| Formula | Space group | System | Method | Volume per atom [Å³/atom] | lab value |
|---|---|---|---|---|---|
| Fe5Pt3 | I4/mmm | - | hybrid DFT (HSE06) | 13.9 | - |
| C₃H₃BrO₂ | Cmc2₁ | 3 GPa | HSE06+D3 | 10.5 | C3H3BrO2 (Cmc21) at ambient pressure: volume = 12.60 Å³/atom (291 K, diffraction) |
| CsCl-type lead monotelluride | - | 3 GPa | hybrid DFT (HSE06) | 29.5 | PbTe (Fm-3m) at ambient pressure: volume = 29.18 Å³/atom (diffraction) |
| MgCu4Sn-type MgLaNi₄ | - | under biaxial strain of +1.5% in the (001) plane | DFT (PBEsol) | 14.6 | - |
| scandium rhodium nickel germanide Sc₃RhNi₂Ge₃ | Amm2 | - | SevenNet-l3i5 (machine-learned potential) | 15.8 | - |
| Co₇Ni₂Cu intermetallic | P3m1 | uniaxial [0001] strain of -1.2% | CHGNet 0.3.0 (machine-learned potential) | 10.8 | - |
| 3R-niobium(IV) sulfide | - | - | rVV10 | 20.0 | - |
| K₂TlPO₄ | Imm2 | under biaxial strain of +0.75% in the (001) plane | DFT (PBEsol) | 17.3 | - |
| wurtzite HgSe | P63mc | - | DFT-LDA | 28.0 | HgSe (F-43m): volume = 27.98 Å³/atom (diffraction) |
| Be₃Zn₃Se₄Te₂ | P3m1 | - | DFT (r2SCAN) | 21.8 | - |
| Zr₆RuGa₂ intermetallic | P6̄2m | - | DFT-LDA | 19.2 | - |
| tantalum niobium vanadium carbide TaNb₆VC₄ | P3m1 | - | DFT (PBEsol) | 13.4 | - |